Simulation summary

Q: What does PET-OMat-S (machine-learned potential) give for PbSn2Si5 [Cmm2]?
A: The bulk modulus K is 57 GPa.

Task: estimate the LDA (VWN) result for Nb4S5Se3 [P3m1].
Answer: calculated electronic band gap 0.0 eV

Q: What does PBEsol+D3 give for RbAu4Al6 [P-6m2] (on the lattice of RbAu4In6)?
A: The density of states within about 0.4 eV of the Fermi energy is 0.351 states/eV per atom.

Q: What does SevenNet-0 (machine-learned potential) give for Nb2CaSrO6 [P4/mmm] (remark: without LO-TO splitting)?
A: The highest-frequency Γ mode without LO–TO splitting is 660 cm^-1.

Task: estimate the PBE result for AlGa6P7 [R3m] (+1% uniaxial strain parallel to [11-20]) (remark: doubtful).
Answer: electron effective mass 0.30 m_e

Q: What does PBEsol give for Bi2La [Cmmm] (in the LaSn2 lattice)?
A: The mean NN distance is 3.222 Å and the mean bond length between the Bi site and its 12 nearest neighbours is 3.410 Å.

Q: What does PBE give for AgCuSn [I4mm]?
A: The calculated electronic band gap is 0.0 eV.

Task: estimate the PBEsol result for TiO2 [Fd-3m] (+1.2% (001) biaxial strain).
Answer: cell volume per atom 24 A^3/atom
In experiments on unstrained TiO2 (P42/mnm), the volume is 10.39 Å³/atom (300 K, diffraction).

Q: What does PBEsol give for AlGa2As3 [Imm2] (+0.8% (001) biaxial strain)?
A: The distance from Al to its farthest first-shell neighbor is 2.467 Å and the lattice strain perpendicular to the (001) planes is -0.778 %.

Task: estimate the HSE06 result for SrO [P4/nmm].
Answer: calculated electronic band gap 4.9 eV
In experiments on SrO (Fm-3m), the band gap is 6.0 eV.

Q: What does PBE give for Ni4PdCoFe2 [Pmmm] (-2.25% uniaxial strain parallel to [010])?
A: The total magnetic moment per atom is 1.3 μB per atom.

Task: estimate the PBEsol result for Sn2Si3Ge5 [I-4m2].
Answer: a 4.067 Å, c-axis length 28.90 Å, crystal density 4.758 g/cc and mean NN distance 2.462 Å

Task: estimate the Tersoff (force field) result for SiO2 [P6322] (at a pressure of 2 GPa).
Answer: cell volume per atom 16 A^3/atom
Experimentally, SiO2 (P3121) at ambient pressure has a volume of 12.58 Å³/atom (diffraction).

Task: estimate the PBE result for SeO2 [P41212].
Answer: crystal density 3.803 g/cc, mean NN distance 1.689 Å, a 5.200 Å, c-axis length 7.167 Å and mean bond length between the Se site and its 2 nearest neighbours 1.689 Å
When SeO2 (selenolite, P42/mbc) is measured, the density is 4.162 g/cm³.

Task: estimate the PET-MAD-S 1.6 (machine-learned potential) result for Cu6SeS5 [P3m1].
Answer: cell volume per atom 17 A^3/atom

Q: What does PBEsol give for SnZn2O4 [Pbam] (+0.5% (001) biaxial strain) (remark: doubtful)?
A: The hole effective mass (harmonic mean over directions) is 4.243 m_e.

Task: estimate the PBE+D3(BJ) result for Sn3Zr2Se10 [C2/m] (+3% (100) biaxial strain, out-of-plane dimension fixed).
Answer: mean NN distance 2.732 Å, smallest first-neighbour distance of selenium 2.704 Å and distance from Se to its farthest first-shell neighbor 2.814 Å

Q: What does HSE06 give for cubic CsSnBr3 [Pm-3m]?
A: The calculated electronic band gap is 1.1 eV.

Q: What does PBEsol give for PbSb2O6-type CaSb2O6 (+0.8% (10-10) biaxial strain) (remark: doubtful)?
A: The hole effective mass (harmonic mean over directions) is 3.318 m_e.

Task: estimate the revPBE result for L10 PdFe [P4/mmm] (spins ferromagnetic).
Answer: density of states within about 0.4 eV of the Fermi energy 0.686 states/eV per atom, spin polarization P close to the Fermi level -58.40 % and maximum spin magnetic moment on a single atom 3.029 μB
In experiments on PdFe (P4/mmm), the ordered moment is 3.01 μB (for Fe, extrapolated from room temperature to 0 K, by neutron diffraction).

Q: What does PBE give for AlNi4As3 [P-3m1] (P-3m1 ordered phase, 12% dissimilar pairs)?
A: The density of states within about 0.4 eV of the Fermi energy is 0.521 states/eV per atom.

Q: What does SevenNet-0 (machine-learned potential) give for ScAgGe2O6 [R-3]?
A: The elastic tensor component C11 is 218.8 GPa, the elastic tensor component C12 is 84.43 GPa, the elastic tensor component C13 is 23.02 GPa, the elastic tensor component C33 is 68.58 GPa and the elastic tensor component C44 is -2.34 GPa.

Task: estimate the PBE result for LiH [Fm-3m] (-3% biaxial strain in the (111) plane).
Answer: cell volume per atom 8 A^3/atom
Measurements on unstrained LiH (Fm-3m) find a volume of 8.16 Å³/atom (diffraction).

Task: estimate the GFN1-xTB (tight binding) result for a sheet of MoSSe (under an in-plane biaxial strain of -3%).
Answer: strain energy 18.71 meV per atom and average in-plane stress (tensile positive) -3.326 N/m